Computed values

When Bi2O2Se in C2/m, #12 is calculated with HSE06, the calculated smallest direct gap is 1.77 eV.
When SrSi2-type BaSi2 is calculated with HSE06, the calculated smallest direct gap is 0.37 eV. In the lab, BaSi2 (Pnma) shows a smallest direct gap of 1.39 eV (film, 500 nm, 295 K, direct absorption edge from photocurrent spectrum).
We ran r2SCAN on BeSiP in R-3m, #166 and found that its calculated smallest direct gap is 0.52 eV.
When CaEu4F10 in Immm, #71 is calculated with r2SCAN, the calculated smallest direct gap is 0.19 eV.
When KLaPd2O4 in P4/mmm is calculated with HSE06, the calculated smallest direct gap is 1.82 eV.
We ran HSE06 on NaAgBr2 in P4/mmm and found that its calculated smallest direct gap is 3.88 eV.
We ran HSE06 on RbNaPb2Se3 in P-1, #2 and found that its calculated smallest direct gap is 1.73 eV.
We ran HSE06 on CsH4F5 in Fdd2, #43 and found that its calculated smallest direct gap is 9.60 eV.